| Compound | Space group | Theory | Remark | Result | measured |
|---|---|---|---|---|---|
| Li₂BaSnTe₄ | I4̄2m | HSE06 | - | theoretical minimum vertical gap between the valence and conduction bands 1.27 eV; theoretical energy gap including spin-orbit interaction 1.26 eV; ρ 4.80 g/cm^3; energy above the lowest-energy combination of other phases -11 meV/atom | - |
| RbScSnO₄ | C2/m | HSE06 | - | theoretical minimum vertical gap between the valence and conduction bands 4.66 eV; ρ 4.42 g/cm^3; energy above the lowest-energy combination of other phases -3 meV/atom | - |
| CaAl2P2 | P63/mmc | HSE06 | - | theoretical minimum vertical gap between the valence and conduction bands 2.47 eV; ρ 2.43 g/cm^3; energy above the lowest-energy combination of other phases 17 meV/atom | - |
| CuNi₂TeO₆ | P1 | r²SCAN+U | - | theoretical minimum vertical gap between the valence and conduction bands 0.79 eV; theoretical energy gap including spin-orbit interaction 0.76 eV | - |
| stannite-type copper zinc germanium sulfide | - | HSE06 | - | theoretical minimum vertical gap between the valence and conduction bands 1.71 eV; ρ 4.32 g/cm^3; energy above the lowest-energy combination of other phases 6 meV/atom | band gap 2.25 eV (stannite, 300 K, direct), density 4.354 g/cm³ (stannite, 300 K, X-ray) |
| Ba₄Nd₄Zn₃PtO₁₅ | P6₃mc | HSE06 | 4f levels left out | theoretical minimum vertical gap between the valence and conduction bands 4.30 eV | - |
| K4Fe2O5 | P21/c | HSE06 | - | theoretical minimum vertical gap between the valence and conduction bands 4.39 eV | - |
| CuPt-ordered GaAs₀.₅P₀.₅ | - | HSE06 | - | theoretical minimum vertical gap between the valence and conduction bands 1.81 eV; theoretical energy gap including spin-orbit interaction 1.71 eV; ρ 4.71 g/cm^3; energy above the lowest-energy combination of other phases 11 meV/atom | GaAs0.5P0.5 (alloy, F-43m): band gap 2.0 eV (300 K); GaAs0.5P0.5 (alloy, F-43m): smallest direct gap 2.04 eV (polycrystal, 1e+17 carriers per cm³, 300 K, electroreflectance) |
| CsYZnTe₃ | Cmcm | HSE06 | - | theoretical minimum vertical gap between the valence and conduction bands 2.19 eV | - |
| AgGaTe2 | I-42d | HSE06 | - | theoretical minimum vertical gap between the valence and conduction bands 1.18 eV; theoretical energy gap including spin-orbit interaction 0.96 eV | band gap 1.32 eV (chalcopyrite, 298 K, direct), band gap 1.32 eV (chalcopyrite, direct) |
| calcium ferrate(VI) | I4₁/a | HSE06 | - | theoretical minimum vertical gap between the valence and conduction bands 2.95 eV | - |
| beta-zirconium oxide phosphate | - | HSE06 | - | theoretical minimum vertical gap between the valence and conduction bands 6.19 eV | - |